Calculated properties

[GGA-PBEsol] C15 TiCo2 [Fd-3m]: density = 7.849 g/cm³, mean distance to the nearest neighbour = 2.448 Å, lattice constant a = 6.546 Å, mean distance from the Ti site to its 16 nearest neighbours = 2.744 Å [expt.: a = 6.692 Å (MgCu2 type (C15))]
[PET-OMAD-S (machine-learned potential)] KCl (muriate of potash) [P6_3/mmc]: volume = 38 Å³ per atom [expt.: KCl (Fm-3m): volume = 31.08 Å³/atom (298 K, diffraction)]
[GGA-PBE] Hf2Ti3CN4 [R3m], +1.5% shear strain between [0001] and [1-100]: mean distance to the nearest neighbour = 2.168 Å, shortest distance from C to its first shell of neighbours = 2.156 Å, longest distance from C to its first shell of neighbours = 2.237 Å
[GGA-PBE] ScVTe10, atomically thin sheet, -0.8% biaxial strain in its plane: mean distance to the nearest neighbour = 2.848 Å, height between the outermost atoms = 5.356 Å, shortest distance from V to its first shell of neighbours = 2.824 Å, longest distance from V to its first shell of neighbours = 2.849 Å
[GGA-PBE] beta-copper monochloride: lowest optical phonon at the zone centre (negative if imaginary) = 28.83 cm⁻¹
[SevenNet-0+D3(BJ) (machine-learned potential)] Sb4OSe4Te [Cm], -1% biaxial strain in the (100) plane: energy relative to the unstrained cell = 0.974 meV/atom, mean in-plane stress, positive in tension = -0.601 GPa
[r²SCAN] MoSeTe, atomically thin sheet (remark: doubtful: it includes the strain energy of another functional's geometry): formation energy = -0.4 eV per atom
[WC] BaAu3Ga4 [P4/mmm]: density of states within about 0.2 eV of the Fermi level = 0.426 states/eV per atom
[GGA-PBEsol] Hg2Zn2SeSTe2 [P3m1], +3% uniaxial strain along [0001]: lattice constant a = 4.233 Å, lattice constant c = 14.37 Å, density = 6.689 g/cm³, mean distance to the nearest neighbour = 2.516 Å, shortest distance from Se to its first shell of neighbours = 2.461 Å, longest distance from Se to its first shell of neighbours = 2.672 Å
[GGA-PBEsol] 4H-ZnS [P63mc], -0.75% biaxial strain in the (0001) plane: computed band gap = 2.1 eV [expt.: unstrained ZnS (4H, P63mc): band gap = 3.85 eV]
[GGA-PBE] SnZn4S5 [R3m]: density = 4.181 g/cm³, mean distance to the nearest neighbour = 2.400 Å, lattice constant a = 3.878 Å, lattice constant c = 49.46 Å, mean distance from the Sn site to its 4 nearest neighbours = 2.843 Å
[PBE+D3] LiH (lithium hydride) [Fm-3m]: mean electronic relative permittivity = 4.511, long-wavelength refractive index (mean over directions) = 2.124, birefringence (extraordinary less ordinary index) = 0.000 [expt.: electronic permittivity = 3.6 (low temperature), refractive index = 1.9847 (at 589.2 nm, 298 K, prism refraction)]
[optB88-vdW] Pd5AuSn2 [Amm2], at 4 GPa: density of states within about 0.2 eV of the Fermi level = 0.403 states/eV per atom
[rev-vdW-DF2] Ga2NAs [P3m1], at 2 GPa: density of states within about 0.4 eV of the Fermi level = 0.288 states/eV per atom
[GGA-PBEsol] HfZr2Ti3N6 [Cm], +3% biaxial strain in the (001) plane, other dimensions held: density of states within about 0.4 eV of the Fermi level = 0.402 states/eV per atom, energy relative to the unstrained cell = 36.79 meV/atom, mean in-plane stress, positive in tension = 17.46 GPa
[GGA-PBE] Eu2HgBi [Fm-3m]: net magnetic moment = 3.7 μB per atom
[PET-MAD-S 1.6 (machine-learned potential)] WMo2N3 [P6_3/mmc]: shear modulus (Hill average) = 176.3 GPa, Young's modulus (Hill average) = 444.0 GPa, energy relative to the P-6m2 order = -3.740 meV/atom, Poisson's ratio (Hill average) = 0.260, longitudinal speed of sound in a polycrystal = 6.847 km/s, transverse speed of sound in a polycrystal = 3.902 km/s
[GGA-PBEsol] Mo2CoS4 [C2/m]: shortest distance from S to its first shell of neighbours = 2.267 Å, longest distance from S to its first shell of neighbours = 2.543 Å
[GLLB-SC] Sn3SiO8 [P2/m], at 20 GPa: computed smallest direct gap = 4.896 eV
[AM05] W2CO [P-6m2], at 15 GPa: density of states within about 0.2 eV of the Fermi level = 0.475 states/eV per atom, mean Fermi velocity = 5.846 10⁵ m/s
[GW (G₀W₀@LDA)] cubic CsPbBr3 [Pm-3m]: computed smallest direct gap = 2.620 eV
[GGA-PBE] BaNiAs [P2_13]: lattice constant a = 6.562 Å
[SevenNet-0 (machine-learned potential)] ZrNiSi2 [Pmn21], -0.75% biaxial strain in the (100) plane: energy relative to the unstrained cell = 0.812 meV/atom, mean in-plane stress, positive in tension = -1.253 GPa
[GLLB-SC] GeSi2O6 [C222]: mean electron effective mass = 0.60 electron masses